CuBiSF2 (Cmcm), (100) surface, 5.8 Å film
functional: PBEsol
valence band maximum below the vacuum level: 6.10 eV

InGa3P3Sb (P3m1), (11-20) surface, 4.0 Å film
functional: r2SCAN
valence band maximum below the vacuum level: 5.68 eV

AmOCl (americium oxychloride) (P4/nmm), (101) surface, 13.6 Å film
functional: PBEsol+U
valence band maximum below the vacuum level: 5.19 eV

Mg2TaN3 (C2/m), (010) surface, 13.9 Å film
functional: PBEsol
valence band maximum below the vacuum level: 4.60 eV

KIrF6 (R-3m), (11-20) surface, 15.2 Å film
functional: r²SCAN+rVV10
valence band maximum below the vacuum level: 7.36 eV

Zn3Sb2 (trizinc diantimonide) (P-1), (100) surface, 12.7 Å film
functional: PBEsol
valence band maximum below the vacuum level: 4.41 eV

K2IrCl2Br4 (C2/m), (001) surface, 11.7 Å film
functional: HSE06
valence band maximum below the vacuum level: 6.79 eV

Cs2Li3At5 (C2/m), (010) surface, 9.6 Å film
functional: r2SCAN
valence band maximum below the vacuum level: 5.66 eV

KAg2VO4 (I-42m), (100) surface, 8.7 Å film
functional: PBEsol
valence band maximum below the vacuum level: 5.15 eV

Rb2VF2Cl4 (C2/m), (110) surface, 22.4 Å film
functional: r2SCAN
valence band maximum below the vacuum level: 6.34 eV

AgHg2AlS4 (I-42m), (100) surface, 14.4 Å film
functional: vdW-DF3-opt1
valence band maximum below the vacuum level: 6.41 eV

WSi3C4 (Cm), (010) surface, 4.6 Å film
functional: PBEsol
valence band maximum below the vacuum level: 4.94 eV

GaAl3P2As2 (P3m1), (11-20) surface, 5.9 Å film
functional: r2SCAN
valence band maximum below the vacuum level: 5.80 eV

Cs2HgClBr3 (Immm), (100) surface, 5.4 Å film
functional: r2SCAN
valence band maximum below the vacuum level: 5.79 eV

TiS2 (R3m), sheet, 5 layers
functional: v2-sregTM
remark: doubtful: the smearing may have much effect on the result
valence band maximum below the vacuum level: 6.25 eV

Fr2Ni3S4 (Fmmm), (110) surface, 5.1 Å film
functional: r2SCAN
valence band maximum below the vacuum level: 2.92 eV

SnSi3C2Ge2 (P3m1), (11-20) surface, 3.6 Å film
functional: PBEsol
valence band maximum below the vacuum level: 5.00 eV

MgHg2Se3 (Imm2), (010) surface, 12.9 Å film
functional: HSEsol
valence band maximum below the vacuum level: 6.29 eV

MoNCl3 (molybdenum nitride trichloride) (P-1), 2D slab, 2 layers
functional: vdW-DF2
valence band maximum below the vacuum level: 7.81 eV

ZrS2 (zirconium disulfide) (P2_1/m), (100) surface, 19.2 Å film
functional: optB88-vdW
valence band maximum below the vacuum level: 6.27 eV
expt.: ZrS2 (P-3m1): ionisation energy = 6.9 eV (single crystal, (001) face, photoemission threshold)

CdInPSe (R3m), (11-20) surface, 10.5 Å film
functional: LDA
valence band maximum below the vacuum level: 5.62 eV

InGa4As4Sb (Cm), (010) surface, 6.2 Å film
functional: PBEsol
valence band maximum below the vacuum level: 4.88 eV

GaAlAsSb (Pmc2_1), (110) surface, 14.4 Å film
functional: HSE06
valence band maximum below the vacuum level: 5.23 eV

In3As2Sb (Cmc2_1), (110) surface, 4.3 Å film
functional: r2SCAN
valence band maximum below the vacuum level: 5.39 eV